Crystal	Space group	Case	Theory	Remark	Result	observed
Cs2AgRhCl6	P-3m1	ε_biax = +2% in the (10-10) plane	AM05	-	mean electronic relative permittivity 3.210; long-wavelength refractive index (mean over directions) 1.792	-
Ba2TiSnS6	R-3	-	PBEsol	doubtful	mean electronic relative permittivity 15.58; long-wavelength refractive index (mean over directions) 3.947	-
yttrium monoaluminate (YAlO3)	P63cm	-	r2SCAN+D3(BJ)-ATM	-	mean electronic relative permittivity 3.537; long-wavelength refractive index (mean over directions) 1.881; birefringence (extraordinary less ordinary index) -0.043	YAlO3 (Pnma): refractive index 1.938 (at 589 nm), size of the birefringence 0.017 (single crystal, at 589 nm); YAlO3 (orthorhombic distorted perovskite (Pbnm), Pnma): electronic permittivity 3.677 (single crystal, along a, 300 K, spectroscopic ellipsometry)
CdZn2Se2Te	Cmc21	-	PBEsol	doubtful	mean electronic relative permittivity 7.984; mean lattice thermal conductivity at 300 K 5.371 W/(m K); mean lattice thermal conductivity at 300 K with a single isotope of each element 5.468 W/(m K); long-wavelength refractive index (mean over directions) 2.826	-